Simulation summary

Compound, Space group, System, Method, Remark, Result, measured
Nb6RuIn, Pm-3, "Ir substituting for Ru, 1 in 4", mBEEF, -, DOS within ~0.4 eV of EF 0.780 states/eV per atom, -
La3CoBi, R-3m, -, PBEsol+DMFT, -, largest local d moment surviving at long times in the paramagnet 0.048 μB; maximum short-time (τ = 0) d-shell moment 1.381 μB; quasiparticle mass renormalisation 1.032, -
CaPdCuGa2, I-4m2, "(100) facet, film 8.5 angstroms in thickness", PBEsol, -, E_vac − EF 3.9 eV, -
PtNi2Si3, R3m, "(11-20) facet, film 5.6 angstroms in thickness", HSE06, -, theoretical bandgap 0.0 eV, -
Hf3CoGe2, Pnma, "(001) facet, film 5.1 angstroms in thickness", r2SCAN+rVV10, doubtful: it includes the strain energy of another functional's geometry, E_surf 2.1 J/m2, -
CdVO3, Pnma, -, r2SCAN, -, volume 13 Å3/atom, volume = 13.39 Å³/atom (diffraction)
Ni3In4, C2/m, "(110) surface, 7.8 Å film", r2SCAN, -, average nearest-neighbor distance 2.527 Å; vertical distance between the film's topmost and bottommost nuclei 6.875 Å; shortest nearest-neighbor distance 2.422 Å, -
RhTeS2, R-3m, "(10-10) facet, film 10.2 angstroms in thickness", PBEsol, -, E_surf 0.8 J/m2, -
NaMgSb, P4/nmm, -, r2SCAN, -, volume 27 Å3/atom, volume = 27.57 Å³/atom (diffraction)
BaSrZnAs2, Cmc21, "neutral vacant arsenic site (6-fold site), 30-atom cell, chemical potentials of the pure elements", PBEsol, -, formation energy 2.9 eV, -
Ga3Al2N2As3, R3m, "(11-20) facet, film 7.3 angstroms in thickness", LDA, doubtful: it includes the strain energy of another functional's geometry, E_surf 0.4 J/m2, -
LaTaN2O, Pbcm, "(010) facet, film 11.2 angstroms in thickness", HSE06, -, average nearest-neighbor distance 2.066 Å; vertical distance between the film's topmost and bottommost nuclei 10.40 Å; shortest nearest-neighbor distance 1.853 Å, -
CaSi2, I41/amd, "La substituting for Ca, 1 in 10", r2SCAN+SOC, -, DOS within ~0.4 eV of EF 0.258 states/eV per atom, -
Ca3Mg4, P63/m, "neutral calcium self-interstitial, cell size N_atoms = 28", LDA, -, DOS within ~0.4 eV of EF 0.750 states/eV per atom, -
Ga3AlAs3Sb, R3m, "(11-20) facet, film 4.1 angstroms in thickness", HSE06, -, electron affinity 3.4 eV, -
KIBr6, C2/m, "rubidium substituting for potassium, on 1 of 4 sublattice sites", PBEsol, -, cell parameter a 8.489 Å; cell parameter along the b axis 11.65 Å; lattice parameter c 6.494 Å; mean dopant–neighbour distance over the 6 closest atoms 3.447 Å; lattice volume change on a per-atom basis 0.167 %, -
Ta2Ru, P4/mmm, "(110) facet, film 6.7 angstroms in thickness", r2SCAN+D3(BJ), -, E_vac − EF 4.6 eV, -
Y5N, R-3m, "(11-20) surface, 5.2 Å film", HSEsol, -, E_vac − EF 3.0 eV, -
Sr2CaMoN4, Pmn21, "neutral Sr interstitial, 32-atom cell", DD-PBE0, -, theoretical widest gap in the density of states around EF 2.236 eV; theoretical occupied-unoccupied gap 1.423 eV, -
Au4Cu5Zn, -, "film with its surfaces parallel to the (100) planes, slab thickness of about 13 Å, indexed in the ordered cell, Au atoms nearest the surface replaced with Ag", PBEsol, -, average nearest-neighbor distance 2.577 Å; separation of the outermost nuclei along the surface normal 12.12 Å; nearest-neighbor distance between a substituted site and the rest of the film 2.594 Å, -
Ba2CaBiO6, R-3, "(11-20) facet, film 12.3 angstroms in thickness", r2SCAN, -, average nearest-neighbor distance 2.210 Å; vertical distance between the film's topmost and bottommost nuclei 11.20 Å; shortest nearest-neighbor distance 2.018 Å, -
AgInZrTe3, P21/m, -, PET-OMat-S (machine-learned potential), -, volume 30 Å3/atom, -
SrTa2O6, Pnma, "bromine substituting for oxygen (site 2 of 4), on 1 of 24 sublattice sites", MGGAC, -, theoretical widest gap in the density of states around EF 3.361 eV; theoretical occupied-unoccupied gap 0.000 eV, "undoped SrTa2O6 (orthorhombic, Pnma): band gap = 4.4 eV"
MgIrP, P31m, "neutral interstitial oxygen atom, cell size N_atoms = 27", r2SCAN, -, DOS within ~0.4 eV of EF 0.231 states/eV per atom, -
KGeF3, P21/m, "neutral F vacancy (4-fold site), 30-atom cell, from the pure elements", r2SCAN, doubtful: it includes the strain energy of another functional's geometry, formation energy 5.2 eV, -
CaSc4Zn5, P4/mmm, "(101) facet, film 13.2 angstroms in thickness", LDA, doubtful: it includes the strain energy of another functional's geometry, E_surf 1.6 J/m2, -
Ni3In2, P63/mmc, "(10-11) surface, 8.5 Å film", r2SCAN, -, DOS within ~0.2 eV of EF 0.581 states/eV per atom, -
beta1-Cu3Al, Fm-3m, "magnesium substituting for copper (next to 4 Al and 4 Cu), on 1 of 24 sublattice sites", PBEsol, -, DOS within ~0.4 eV of EF 0.276 states/eV per atom, -
LaIrO4, P21/c, "ruthenium substituting for iridium, on 1 of 4 sublattice sites", N12, -, DOS within ~0.4 eV of EF 0.631 states/eV per atom; spin polarization ratio near the Fermi energy 5.43 %; total spin magnetic moment of the cell 1.318 μB; maximum site-projected spin moment 1.210 μB, -
Cd3ZnS4, P3m1, "neutral Cd vacancy (site 1 of 6), 48-atom cell", DD-RSH-CAM, doubtful, total spin magnetic moment of the cell 0.000 μB; maximum site-projected spin moment 0.104 μB, -
Hf5TaFe4, P4/mmm, -, r2SCAN, -, softest optical mode frequency at q = 0 (negative if unstable) 46.34 cm^-1, -
Au8Cu3, C2/m, "neutral interstitial hydrogen atom, cell size N_atoms = 33", r2SCAN, -, largest displacement of a host atom 0.166 Å, -